| formula | space group | system | lab value | functional | remark | result |
|---|---|---|---|---|---|---|
| W3TaS4Te4 | Pm, no. 6 | - | - | PET-OMat-S (machine-learned potential) | doubtful: it includes the strain energy of another functional's geometry | formation enthalpy -0.47 eV atom⁻¹ |
| Ag2SrSeTe | P3m1, no. 156 | ε_biax = -3% in the (10-10) plane | - | DD-PBE0 | - | computed min. direct gap 1.063 eV |
| CaLi4P2 | R-3m | - | - | HSE06 | - | computed E_gap 1.74 eV |
| Nb3Bi4LiO14 | C2/c, no. 15 | - | - | r²SCAN | - | minimum optical phonon frequency ω_min at the Γ point (imaginary modes negative) 42.12 cm⁻¹; average ε_∞ 5.718; mean long-wavelength refractive index 2.391 |
| CoRh5 | P-3m1, no. 164 | ε_biax = -0.5% in the (0001) plane | - | PBEsol | - | a 2.640 angstrom; lattice parameter c 12.90 angstrom; density ρ 12.23 g/cc; avg. NN distance r_NN 2.595 angstrom; shortest Rh–X distance (X in the first shell) 2.550 angstrom; first-shell Rh bond distance (max.) 2.689 angstrom |
| Ti4HfC5 | R-3m, no. 166 | - | - | GFN1-xTB (tight binding) | - | volume per atom 10.2 Å³ per atom |
| PtMnS2 | R-3m, no. 166 | spin polarisation off | - | PBEsol | - | a 3.020 angstrom; lattice parameter c 21.87 angstrom; density ρ 9.062 g/cc; avg. NN distance r_NN 2.236 angstrom |
| Ni4Pt4Mn3 | Immm, no. 71 | (001)-plane biaxial strain: -2.25%, cell clamped out of plane | - | r²SCAN | not the ground state | magnetic moment per atom 1.33 μB per atom |
| Y4SiGeS2 | Cmmm, no. 65 | - | - | r²SCAN | - | N(E) within ~0.2 eV of E_F 0.165 states/eV per atom |
| C10H6S2 | P-1, no. 2 | - | - | LDA | doubtful: it includes the strain energy of another functional's geometry | formation enthalpy 0.13 eV atom⁻¹ |
| HfO2 | Fm-3m, no. 225 | with the lattice vectors of AmO2 | unstrained HfO2 (monoclinic, P21/c): smallest direct gap = 5.61 eV (powder, 300 K, diffuse reflectance) | PBEsol+SOC | - | computed min. direct gap 3.263 eV |
| Au3Mn2 | I4/mmm, no. 139 | - | - | r²SCAN | - | a 3.358 angstrom; lattice parameter c 14.81 angstrom; density ρ 13.94 g/cc; avg. NN distance r_NN 2.754 angstrom |
| PtHfO4 | I4_1md, no. 109 | - | - | HSE06+D3 | - | computed E_gap 2.84 eV |
| C8H6O4S2W | P-1 | - | - | optB86b-vdW | - | computed E_gap 1.95 eV |
| Ni5Mg | P-62m, no. 189 | - | - | MS-PBEl | - | N(E) within ~0.2 eV of E_F 1.081 states/eV per atom; spin polarization ratio near the Fermi energy -65.92 %; largest atomic spin magnetic moment 0.561 μB |
| C8H6Se2 | P2_1/c, no. 14 | under 4 GPa pressure | - | MGGAC | - | harmonic mean of the directional hole effective masses 1.619 mₑ |